Computed values

Crystal, Space group, Case, Theory, Remark, Magnetic moment per atom [μ_B/atom], experimental value
Ba6Ni5O15, R32, -, PBEsol, -, 0.08, -
β-Fe2PO5, I41/amd, -, PBEsol, not the ground state, 1.12, -
CoPd, Pmma, -, PBEsol+SOC, -, 1.11, "CoPd (alloy, Fm-3m): saturation moment per atom = 1.165 μB (magnetic induction)"
double perovskite Cs2NaSmCl6, -, 2 GPa, PBEsol, -, 0.50, -
VCo2Pb, Fm-3m, -, PBEsol, -, 0.74, -
praseodymium oxysulfide (Pr2O2S), P-3m1, ε_biax = +1% in the (11-20) plane, PBEsol+U+SOC, -, 0.77, -
V4Os3Co, P4/mmm, -, optPBE-vdW, -, 0.20, -
GdPd2Si2, I4/mmm, -3% uniaxial strain along [001], PBEsol+SOC, -, 1.40, -
FeCo2Ga3, P4/mmm, -, r2SCAN, doubtful: it relaxed to a cell whose proportions differ from the given one's by over 8%, 0.34, -
Co3FeSe4S4, C2/m, -, rVV10, -, 0.12, -
chromium(III) oxychloride (CrOCl), -, sheet, LAK, -, 1.00, -
La2Ni4CoSi3, P-4m2, -, PBEsol+SOC, -, 0.22, -